Calculated properties

Q: What does DD-r²SCANH give for Pb7Bi4Se13 (space group C2/m, No. 12) (geometry from r2SCAN plus rVV10 nonlocal correlation)?
A: The computed least direct gap is 1.02 eV.
Experimentally, it has an optical gap of 0.23 eV (at an unstated temperature, by diffuse reflectance).

Q: What does optB88-vdW give for UB2 (space group P6/mmm)?
A: The formation energy is -0.58 eV per atom.
Experimentally, UB2 (P6/mmm) has a formation enthalpy of -164.4 kJ/mol, or -0.5681 eV/atom (298.15 K, fluorine combustion calorimetry).

Task: estimate the hybrid DFT (HSE06) result for marcasite-type FeSe2 (space group Pnnm).
Answer: isotropic shear modulus 98.8 GPa, isotropic Young's modulus 227 GPa, isotropic Poisson's ratio 0.150, elastic constant C11 250 GPa, elastic constant C12 31.2 GPa and elastic constant C13 62.4 GPa

Task: estimate the DFT (r2SCAN) result for GdCd4O(BO3)3 (space group Cm, No. 8).
Answer: lattice constant a 7.934 Å, lattice constant b 15.711 Å, lattice constant c 3.528 Å and cell angle β 100.12 degrees